Compound  Symmetry  Functional  Average volume per atom [Å³ per atom]  experimental value
Bi2CuHf4S11Cl  P21/m  r²SCAN+rVV10  22.8  -
CsNaLiCuTe2  P-4m2  HSE06+D3  25.7  -
NiC2O4  P21/c  r²SCAN+U  9.8  -
NaCu₂Ta₄O₁₂  P4̄m2, No. 115  r2SCAN  11.4  -
IrPd₁₂Pt₁₂Cu₇  Pm3̄m, No. 221  r2SCAN  14.3  -
beryllium aluminium oxide (BeAl₂O₄)  Fd3̄m, No. 227  r²SCAN+rVV10  8.1  BeAl2O4 (Pnma): volume 8.14 Å³/atom (diffraction)
SiB₃₉P₄₀  P4̄, No. 81  r²SCAN+rVV10  11.8  -
Hg₂Cd  R3m, No. 160  vdW-DF-cx  22.9  -